[PBEsol] NbTaW2Mo4 in P4/mmm, tetragonal: atomic volume = 15.9 Å³ per atom
[MACE-MPA-0 (machine-learned potential)] NaCu3O2 in P2: ΔHf = -0.73 eV atom⁻¹
[WC] NbCoPd in Imm2, orthorhombic: lowest zone-centre optic mode frequency (negative when imaginary) = 144.3 1/cm
[HSE06] NaBaTa2O6 in P4/mmm, tetragonal: calculated energy gap = 0.00 eV
[PBEsol+DMFT] CrWSb4 in I422, tetragonal: largest persistent d-electron local moment in the paramagnet = 2.899 μ_B, largest instantaneous d-electron local moment = 3.301 μ_B
[r2SCAN+D3(BJ)-ATM] LiCuHfBr6 in R3: atomic volume = 27.1 Å³ per atom
[HSE06] MgHg3RhNi in C2/m, monoclinic, at 12 GPa: lowest zone-centre optic mode frequency (negative when imaginary) = -26.92 1/cm
[rev-vdW-DF2] BaAl3Si in I4mm, tetragonal: D(E) averaged from about 0.2 eV below to about 0.2 eV above EF = 0.329 states/eV per atom
[PBEsol] MgCd2Zn3Se6 in Cm: effective mass of electrons = 0.09 m0
[PBEsol] CsRb2TlCl4 in I4/mmm, tetragonal: bulk modulus B0 = 17 GPa
[SCAN+rVV10] hexagonal La2O3 in P-3m1 (remark: doubtful: it includes the strain energy of another functional's geometry): ΔHf = -3.84 eV atom⁻¹ [measured: formation enthalpy = -1790 kJ/mol (298 K)]
[PBEsol] Mg5PdSn in P4/mmm, tetragonal: ΔHf = -0.33 eV atom⁻¹
[MS-B86bl] PbHfO3 in R3m, rhombohedral, at 10 GPa: atomic volume = 13.6 Å³ per atom [measured: PbHfO3 (Pbam) at ambient pressure: volume = 13.97 Å³/atom (diffraction)]
[LDA] Gd3ScO in Pm-3m, cubic, (001)-plane biaxial strain: +2.4% (remark: not the ground state): D(E) averaged from about 0.2 eV below to about 0.2 eV above EF = 1.180 states/eV per atom, spin polarisation in the vicinity of the Fermi level = -30.47 %, maximum local spin moment = 6.935 μ_B
[rVV10] PN2F5 in Immm, orthorhombic: atomic volume = 14.7 Å³ per atom
[MACE-MPA-0 (machine-learned potential)] Ag2CdSiTe4 in I-42m: Voigt–Reuss–Hill shear modulus = 12.28 GPa, modulus of elasticity (Hill average) = 33.20 GPa, elastic stiffness c11 = 48.77 GPa, elastic stiffness c12 = 32.82 GPa, elastic stiffness c13 = 31.60 GPa, elastic stiffness c33 = 46.18 GPa
[revTPSS] Ta2Nb3W in Cm, monoclinic: D(E) averaged from about 0.4 eV below to about 0.4 eV above EF = 1.180 states/eV per atom
[vdW-DF3-opt2] B4AsN3 in P-43m: atomic volume = 7.8 Å³ per atom
[r2SCAN+rVV10] PdCoO2 delafossite: atomic volume = 10.1 Å³ per atom
[PBEsol] CuAu-ordered CuInS2: Voigt–Reuss–Hill shear modulus = 26.50 GPa, modulus of elasticity (Hill average) = 71.29 GPa, elastic stiffness c11 = 124.4 GPa, elastic stiffness c12 = 41.57 GPa, elastic stiffness c13 = 65.08 GPa, elastic stiffness c33 = 97.31 GPa
[TPSS] YPtAs in P63mc, hexagonal: D(E) averaged from about 0.2 eV below to about 0.2 eV above EF = 0.368 states/eV per atom
[HSE06] Hg2Zn3S5 in R3m, rhombohedral, +2% strain applied along the [11-20] axis: calculated energy gap = 1.54 eV
[HSE03] GaIn3N4 in Pmn21: calculated energy gap = 0.98 eV
[MACE-MPA-0 (machine-learned potential)] CaNb2O6 in C2/m: Voigt–Reuss–Hill shear modulus = 45.80 GPa, modulus of elasticity (Hill average) = 117.6 GPa, Voigt-Reuss-Hill Poisson ratio ν_VRH = 0.283, polycrystalline longitudinal elastic wave velocity vl = 6.058 km s⁻¹, transverse acoustic velocity vT in polycrystalline form = 3.331 km s⁻¹, Debye temperature from elastic constants = 454.5 K
[r2SCAN+SOC] NiPt2Au9 in C2/m, monoclinic, biaxially strained by +3% in the (001) plane, cell otherwise fixed: D(E) averaged from about 0.4 eV below to about 0.4 eV above EF = 0.569 states/eV per atom
[r²SCAN] Cs2MgSiS4 in I-42m, tetragonal: atomic volume = 28.6 Å³ per atom
[r2SCAN+SOC] RuPdAs in P4/nmm: atomic volume = 15.7 Å³ per atom
[B3LYP+SOC] thortveitite-type In2Ge2O7: calculated direct band gap = 4.117 eV [measured: band gap = 4.43 eV]
[PBEsol] CsKZrF6 in P312, trigonal: static εr = 6.3
[PBEsol] ScZrBi in P4/nmm, tetragonal: elastic stiffness c33 = 158.0 GPa, elastic stiffness c44 = 27.38 GPa, Voigt-Reuss-Hill Poisson ratio ν_VRH = 0.344
[HSE06] Lu2Si2Se7 in C2/m, monoclinic: calculated energy gap = 1.34 eV
[rVV10] TiSnSe4 in P-3m1, trigonal: ΔHf = -0.65 eV atom⁻¹